Ba3Sn2As4 (P21/c): theory against experiment

Volume
- calculated, PET-MAD-S 1.6+D3(BJ) (machine-learned potential): 32.73 Å³/atom
- calculated, r2SCAN+rVV10: 32.81 Å³/atom
- calculated, DFT (LDA): 31.55 Å³/atom
- expt.: 32.65 Å³/atom (diffraction)